With PET-MAD-S 1.6+D3(BJ) (machine-learned potential), we obtain for Sb2STe2 (P3m1) (-2.4% isotropic strain within the (0001) plane) an energy relative to the unstrained cell of 8.174 meV/atom and a mean in-plane stress, positive in tension of -1.871 GPa.
Calculations on CoNi2Si6 (Immm) (-0.5% biaxial strain in the (001) plane) with GFN1-xTB (tight binding) yield a volume of 14.3 Å³/atom.
Calculations on Zr3Te2S (R32) (+1.6% isotropic strain within the (0001) plane) with PET-OMat-S (machine-learned potential) (remark: without LO-TO splitting) yield a highest zone-center phonon frequency of 236 cm-1.
With CHGNet 0.3.0 (machine-learned potential), we obtain for CdMnTe2 (Cm) (-1.5% isotropic strain within the (001) plane) an energy relative to the unstrained cell of 1.297 meV/atom and a mean in-plane stress, positive in tension of -0.384 GPa.
Calculations on WHfTe4 (P3m1) (at 2 gigapascals) with LDA yield a density of states within about 0.2 eV of the Fermi level of 0.342 states/eV per atom.
With PBEsol, we obtain for NiCo2AgAl2 (P-4m2) a net magnetic moment of 0.50 μB/atom.
With PBEsol, we obtain for Y2Mn2O7 (Fd-3m) a lattice constant a of 9.855 Å, a density of 5.548 g/cm³, a mean distance to the nearest neighbour of 1.967 Å, a shortest distance from Mn to its first shell of neighbours of 1.905 Å and a longest distance from Mn to its first shell of neighbours of 1.905 Å. Measurements on it find a = 9.91 Å (298 K, diffraction).
Calculations on Nb4CN3 (Imm2) (+1.2% strain applied along the [010] axis) with PBEsol yield a volume of 10.9 Å³/atom.